First-principles data

compound & symmetry & case & theory & result & lab value \\
\hline
cubic KAlO2 & Fd-3m & - & HSE06 hybrid DFT & calculated Eg (direct) 4.546 eV & - \\
orthorhombic TaWMo & Fmm2 & - & DFT-LDA & electronic DOS in a window of about ±0.2 eV centered on the Fermi energy 0.463 states/eV per atom; avg. Fermi velocity vF 8.254 10⁵ m/s & - \\
cubic double perovskite Ba2ScTaO6 & - & - & PET-OMAD-S+D3(BJ) (machine-learned potential) & V/N 13.5 Å³ per atom & - \\
trigonal Sn3C & P3m1 & - & TPSS & N(EF) 0.571 states/eV per atom & - \\
monoclinic ordered LiTa0.5Nb0.5O3 & C2 & - & HSE06@PBE & calculated Eg (direct) 5.759 eV & - \\
tetragonal WAl & P4/mmm & - & DFT (PBE) & density 11.27 g/cm3; average distance from each atom to its closest neighbor 2.721 Å; a-axis length 2.721 Å; c 4.195 Å; mean distance between the tungsten site and the 12 closest atoms 2.804 Å & - \\
tetragonal ordered Ba0.5Sr0.5TiO3 & P4mm & -1.2% strain applied along the [100] axis & DFT (PBE) & V/N 12.8 Å³ per atom & - \\
cubic PbHfO3 & Pm-3m & - & HSE06 hybrid DFT & calculated energy gap 3.48 eV & PbHfO3 (perovskite, Pbam): band gap = 3.4 eV (optical measurement) \\